Computed values

revPBE predicts that fcc Ir (Fm-3m) has a V/N of 15 Å³ per atom. In experiments on it, the volume is 14.15 Å³/atom (diffraction).
HSE predicts that a sheet of TiSe2 (two layers, parallel, Se over Ti) (remark: doubtful) has an electron affinity of 5.5 eV.
MACE-MPA-0 (machine-learned potential) predicts that Sn2Cu2AuAg (I4mm, No. 107) (SL with (m, n) = (1, 1)) has an E_f of 0.0 eV/atom.
GGA-PBE gives bcc elemental iron (Im-3m, No. 229) a V/N of 11 Å³ per atom. Experimentally, it has a volume of 11.77 Å³/atom (300 K, diffraction).
DFT-LDA predicts that Ag3Li (I4/mmm, No. 139) has a N(E) within ~0.4 eV of EF of 0.283 states/eV per atom.
r2SCAN+rVV10 predicts that SnAlNi2Cu3Ag (Pmm2, No. 25) (SL with (m, n) = (2, 2)) (remark: doubtful: it includes the strain energy of another functional's geometry) has an E_f of -0.1 eV/atom.
PBE0+D3(BJ)-ATM gives CuAgAl2Se4 (I-4) (1 + 1 superlattice) a theoretical E_gap of 2.7 eV.
PET-OMAD-S (machine-learned potential) gives Na2Bi2S3Se (Imm2) an E_f of -0.7 eV/atom.
r2SCAN+rVV10 predicts that a nanosheet of molybdenum(IV) telluride (bilayer, one layer rotated by 180°, Te directly above Mo) has an electron affinity of 3.9 eV.
GGA-PBEsol gives BiCuNiMn2Sb (Pmm2, No. 25) (SL with (m, n) = (1, 1)) a calculated density of 8.686 g/cm^3, a mean distance to the closest neighbouring atom of 2.565 angstrom, a unit-cell parameter a of 4.219 angstrom, a b-axis length of 4.228 angstrom, a c-axis lattice parameter of 6.033 angstrom and a mean separation ⟨d⟩ between antimony and its 10 closest neighbors of 2.821 angstrom.
PBE+D3(BJ) gives a nanosheet of tantalum disulphide (180°-twisted bilayer, S-on-S stacking) a N(E) within ~0.2 eV of EF of 0.744 states/eV per atom and a binding energy per unit area between the two layers of 0.365 J/m^2.
revPBE predicts that a nanosheet of indium(II) sulfide (bilayer, one layer rotated by 180°, S directly above In) has an ionization energy of 6.1 eV.
HSE gives a nanosheet of tungsten(IV) selenide (bilayer, parallel stacking, Se over W) a theoretical E_gap of 1.9 eV.
GGA-PBE gives SrZn2N2 (P-3m1) an E_f of -0.3 eV/atom.
PET-OMat-S (machine-learned potential) gives GaIn2As3 (I-4m2, No. 119) a V/N of 28 Å³ per atom.
MACE-MPA-0 (machine-learned potential) gives Cu2TaNbO6 (R-3) (1 + 1 superlattice) an elastic Debye temperature θD of 445.6 K.
GGA-PBEsol gives HfCrCN (P3m1) (remark: not the ground state) a N(E) within ~0.4 eV of EF of 0.637 states/eV per atom, a spin polarisation near the Fermi level of 48.94 % and a maximum spin magnetic moment on a single atom of 1.495 Bohr magnetons.
DFT-LDA gives Hf3ZrSiCN2 (Pm) (1 + 1 superlattice) a N(E) within ~0.4 eV of EF of 0.311 states/eV per atom.
GGA-PBE predicts that HgCd3SeSTe2 (P3m1, No. 156) (SL with (m, n) = (2, 2)) (remark: doubtful: it includes the strain energy of another functional's geometry) has an E_f of -0.4 eV/atom.
PBE+D3 gives a nanosheet of Ge2P2Te (180°-twisted bilayer, P-on-P stacking) a N(E) within ~0.2 eV of EF of 0.250 states/eV per atom.
SevenNet-l3i5+D3(BJ) (machine-learned potential) gives ZrSnSSe3 (P3m1) (2 + 2 superlattice) an E_f of -0.9 eV/atom.
PBE+D3(BJ) gives a sheet of TaSe2 (two layers, turned 180°, Se over Se) a unit-cell parameter a of 3.432 angstrom, a mean distance to the closest neighbouring atom of 2.598 angstrom, a thickness d from the bottommost to the topmost atom of 10.21 angstrom and a center-to-center interlayer distance of 6.837 angstrom.
GGA-PBEsol predicts that PbTiN2 (Ima2) has an E_f of -0.7 eV/atom.
rev-vdW-DF2 gives Sn2Ge2SeSTe2 (Pm, No. 6) (SL with (m, n) = (1, 1)) a calculated density of 5.630 g/cm^3, a mean distance to the closest neighbouring atom of 2.682 angstrom, a unit-cell parameter a of 4.774 angstrom, a b-axis length of 4.092 angstrom, a c-axis lattice parameter of 11.31 angstrom and a β angle of the conventional unit cell of 90.22 °.